DFT results

According to DFT-PBE, Ru3Sb in Pmmn has a K0 of 224 GPa.
According to DFT (LDA), MgMn2Se4 in Fd-3m (spins ferromagnetic) has a magnetic moment of 0.60 μ_B/atom.
At the DFT-PBEsol level, BaScIr6Si4 in P6/mmm (at 3 GPa) shows a cell parameter a of 5.552 Å, a lattice parameter c of 7.283 Å, a density of 12.37 g/cc, an average nearest-neighbor distance ⟨dNN⟩ of 2.537 Å, a smallest first-neighbour distance of scandium of 3.205 Å and a longest Sc–X distance (X = first-shell neighbor) of 3.641 Å.
At the MACE-MPA-0 (machine-learned potential) level, rock salt nickel oxide (+2.4% biaxial strain in the (001) plane) (remark: not the ground state) shows a mean atomic volume of 9.9 A^3/atom. In the lab, unstrained NiO (Fm-3m) shows a volume of 9.12 Å³/atom (diffraction).
At the DFT-PBE level, GaInN2 in Cm shows a density of 6.372 g/cc, an average nearest-neighbor distance ⟨dNN⟩ of 2.022 Å, a cell parameter a of 12.52 Å, a length of lattice vector b of 3.389 Å, a lattice parameter c of 8.110 Å and a lattice angle β of the conventional cell of 105.0 degrees.
At the DFT (LDA) level, Sc2GeSiO7 in Cm shows an electron band mass of 2.19 m₀.
At the CHGNet 0.3.0 (machine-learned potential) level, Ti2IrNiSi2 in Pmn21 (-1.5% biaxial strain in the (100) plane) shows a ΔE vs. the undeformed cell of 1.598 meV per atom and an average in-plane stress (tensile positive) of -1.324 GPa.
At the rSCAN level, HfSnO4 in Cmmm (+2% uniaxial strain along [010], other dimensions held) shows a mh* (harmonic average over directions) of 1.768 m₀.